DFT (r2SCAN) gives orthorhombic C₂LaRu (Amm2) a volume of 15.2 Å³/atom.

rVV10 predicts that monoclinic C₂₈H₁₈N₂O₂ (P2₁/c) (at 6 GPa) has a volume of 7.6 Å³/atom. Measurements on C28H18N2O2 (P21/c) at ambient pressure find a volume of 9.75 Å³/atom (296 K, diffraction).

MACE-MPA-0 (machine-learned potential) predicts that cubic Ni (Pm3̄n) has a volume of 11.2 Å³/atom. Experimentally, Ni (Fm-3m) has a volume of 10.94 Å³/atom (diffraction).

SG4 gives orthorhombic Ba₃O₇Ti₂ (Imm2) (-2% biaxial strain in the (010) plane) (remark: doubtful) a hole mass (harmonic mean over directions) of 0.755 m_e.

G0W0+BSE gives spinel Al₂CdO₄ (at 4 GPa) a refractive index at 589 nm with excitons of 1.857.

WC predicts that tetragonal CoGeMg (P4/nmm) has a density of states within about 0.2 eV of the Fermi level of 0.590 states/eV per atom.

DFT (r2SCAN) gives hexagonal CGaTaZr (P6₃mc) (remark: doubtful) an energy relative to the P-3m1 order with 0% unlike pairs of -38.62 meV/atom.

DFT (PBEsol) predicts that rhombohedral Mg₃MoO₆ (R3) has an elastic constant C33 of 248.5 GPa, an elastic constant C44 of 70.47 GPa, a Poisson's ratio (Hill average) of 0.282, a longitudinal speed of sound in a polycrystal of 7.730 km/s, a transverse speed of sound in a polycrystal of 4.261 km/s and an elastic Debye temperature of 646.6 K.